crystal  space group  functional  result  experiment
MgCdHg2Se4  I-42m  PET-OMat-S (machine-learned potential)  c44 21.83 GPa; νH 0.344  -
TiNbCN  I41md  SevenNet-0 (machine-learned potential)  c44 97.73 GPa; νH 0.287; polycrystalline longitudinal sound velocity 8.380 km/s; shear sound speed (polycrystalline) 4.583 km/s; θD^el 692.6 K  TiNbCN (alloy, Fm-3m): Poisson's ratio 0.22 (sound velocity)
Ta4W2Mo3  P-3m1  PET-OMat-S (machine-learned potential)  c44 88.54 GPa; νH 0.349  -
Ta2MoCrN4  P-6m2  PET-OMat-S (machine-learned potential)  c44 199.6 GPa; νH 0.245; polycrystalline longitudinal sound velocity 6.819 km/s; shear sound speed (polycrystalline) 3.961 km/s; θD^el 606.7 K  -
WHf2S6  P-31m  PET-OMat-S (machine-learned potential)  c44 79.29 GPa; maximum zone-centre phonon frequency ω_max of the modelled cell 406.3 cm^-1; νH 0.268; polycrystalline longitudinal sound velocity 5.209 km/s; shear sound speed (polycrystalline) 2.932 km/s; θD^el 355.0 K  -
Sn2PbP2Se6  P-3  DFT (PBEsol)  c44 17.50 GPa; maximum zone-centre phonon frequency ω_max of the modelled cell 360.2 cm^-1; formation energy referenced to the P-3 phases of Sn3P2Se6 and Pb3P2Se6 5.519 meV atom⁻¹; νH 0.380; polycrystalline longitudinal sound velocity 3.070 km/s; shear sound speed (polycrystalline) 1.351 km/s  -
wurtzite InAs  P63mc  PET-OMat-S+D3(BJ) (machine-learned potential)  c44 21.02 GPa; νH 0.297; polycrystalline longitudinal sound velocity 3.946 km/s; shear sound speed (polycrystalline) 2.118 km/s; θD^el 230.3 K  InAs (F-43m): Poisson's ratio 0.28 (polycrystal), longitudinal speed of sound 4.2 km/s, transverse speed of sound 2.35 km/s, Debye temperature 249 K (bulk value)
KIrF6  R-3m  SevenNet-0 (machine-learned potential)  c44 4.63 GPa; νH 0.405; polycrystalline longitudinal sound velocity 2.174 km/s; shear sound speed (polycrystalline) 0.870 km/s; θD^el 116.2 K  -
TaAu4  I4/mmm  PET-OMAD-S (machine-learned potential)  c44 57.07 GPa; νH 0.409; polycrystalline longitudinal sound velocity 3.370 km/s; shear sound speed (polycrystalline) 1.321 km/s; θD^el 173.5 K  -
Ba2SH2  P-3m1  WC  c44 24.29 GPa; νH 0.268; polycrystalline longitudinal sound velocity 4.090 km/s; shear sound speed (polycrystalline) 2.302 km/s; θD^el 261.6 K  -
Ir5Pt  P4/mmm  PET-MAD-S 1.6 (machine-learned potential)  c44 178.5 GPa; νH 0.252; polycrystalline longitudinal sound velocity 4.684 km/s; shear sound speed (polycrystalline) 2.697 km/s; θD^el 366.2 K  -
MnFe2Ni  I4/mmm  MEAM (force field)  c44 71.91 GPa; νH 0.363; polycrystalline longitudinal sound velocity 5.276 km/s; shear sound speed (polycrystalline) 2.448 km/s; θD^el 360.4 K  -
Al2WO6  P-31m  PET-OMAD-S (machine-learned potential)  c44 215.7 GPa; νH 0.227; polycrystalline longitudinal sound velocity 8.471 km/s; shear sound speed (polycrystalline) 5.036 km/s; θD^el 788.1 K  -
Ti2RhC  R-3m  SevenNet-0 (machine-learned potential)  c44 58.53 GPa; νH 0.339; polycrystalline longitudinal sound velocity 6.276 km/s; shear sound speed (polycrystalline) 3.100 km/s; θD^el 438.3 K  -
ilmenite-type MgSnO3  R-3  DFT (PBEsol)  c44 72.24 GPa; νH 0.280; polycrystalline longitudinal sound velocity 6.783 km/s; shear sound speed (polycrystalline) 3.751 km/s; θD^el 553.8 K  -
Sr2NiF6  P-3m1  DFT (r2SCAN)  c44 43.99 GPa; largest atomic spin magnetic moment 1.742 Bohr magnetons; νH 0.303; polycrystalline longitudinal sound velocity 5.383 km/s; shear sound speed (polycrystalline) 2.863 km/s; θD^el 409.4 K  -
K2Mg2AsBi  P4mm  DFT (PBEsol)  c44 12.05 GPa; νH 0.229; polycrystalline longitudinal sound velocity 3.461 km/s; shear sound speed (polycrystalline) 2.052 km/s; θD^el 218.6 K  -
SrAuCuSi2  I-4m2  PET-OMAD-S (machine-learned potential)  c44 62.72 GPa; νH 0.260; polycrystalline longitudinal sound velocity 4.647 km/s; shear sound speed (polycrystalline) 2.645 km/s; θD^el 333.5 K  -
CoPbO6At  P312  PET-MAD-S 1.6 (machine-learned potential)  c44 44.35 GPa; νH 0.290; polycrystalline longitudinal sound velocity 4.309 km/s; shear sound speed (polycrystalline) 2.343 km/s; θD^el 324.7 K  -
NiCu2Al  I4/mmm  MACE-MPA-0 (machine-learned potential)  c44 87.26 GPa; νH 0.346  -
SrPdSn  P-62m  PET-OMAD-S (machine-learned potential)  c44 38.26 GPa; maximum zone-centre phonon frequency ω_max of the modelled cell 163.2 cm^-1; νH 0.304; polycrystalline longitudinal sound velocity 3.749 km/s; shear sound speed (polycrystalline) 1.988 km/s; θD^el 230.4 K  -
CuCd2AlS4  I-4  hybrid DFT (HSE06)  c44 36.18 GPa; νH 0.363; polycrystalline longitudinal sound velocity 5.285 km/s; shear sound speed (polycrystalline) 2.450 km/s; θD^el 294.1 K  -
Ca4ZnAl  P4/mmm  MACE-MPA-0 (machine-learned potential)  c44 20.50 GPa; νH 0.205; polycrystalline longitudinal sound velocity 4.539 km/s; shear sound speed (polycrystalline) 2.764 km/s; θD^el 290.5 K  -
SrVAlS4  P4/nbm  HISS  c44 13.68 GPa; largest atomic spin magnetic moment 1.837 Bohr magnetons; νH 0.283; polycrystalline longitudinal sound velocity 4.697 km/s; shear sound speed (polycrystalline) 2.583 km/s; θD^el 296.9 K  -
Ta3S4  P63/m  PET-MAD-S 1.6 (machine-learned potential)  c44 73.37 GPa; maximum zone-centre phonon frequency ω_max of the modelled cell 404.1 cm^-1; νH 0.231; polycrystalline longitudinal sound velocity 4.713 km/s; shear sound speed (polycrystalline) 2.786 km/s; θD^el 343.9 K  -
GaAl3P3Sb  R3m  MACE-MPA-0 (machine-learned potential)  c44 35.72 GPa; νH 0.289; theoretical Vickers hardness (Hv, empirical model) 6.077 GPa  -
Sr6ZnBi2  P-62m  MACE-MPA-0 (machine-learned potential)  c44 16.69 GPa; νH 0.222; polycrystalline longitudinal sound velocity 2.915 km/s; shear sound speed (polycrystalline) 1.742 km/s; θD^el 169.9 K  -
AgAuPdSn  P3m1  SevenNet-0 (machine-learned potential)  c44 7.10 GPa; νH 0.459; polycrystalline longitudinal sound velocity 3.091 km/s; shear sound speed (polycrystalline) 0.853 km/s; θD^el 108.4 K  -
Sr3Bi2  R-3c  MACE-MPA-0 (machine-learned potential)  c44 7.34 GPa; νH 0.389; polycrystalline longitudinal sound velocity 2.498 km/s; shear sound speed (polycrystalline) 1.063 km/s; θD^el 99.60 K  -
Ra2SH2  I4/mmm  DFT (r2SCAN)  c44 9.40 GPa; νH 0.314; polycrystalline longitudinal sound velocity 2.972 km/s; shear sound speed (polycrystalline) 1.548 km/s; θD^el 175.9 K  -
Ta4MoC4  I4/m  PET-OMAD-S (machine-learned potential)  c44 119.4 GPa; νH 0.270; polycrystalline longitudinal sound velocity 5.872 km/s; shear sound speed (polycrystalline) 3.297 km/s; θD^el 481.4 K  -
ScMnGe  P4/nmm  PET-OMat-S (machine-learned potential)  c44 56.68 GPa; νH 0.272; polycrystalline longitudinal sound velocity 5.549 km/s; shear sound speed (polycrystalline) 3.107 km/s; θD^el 402.5 K  -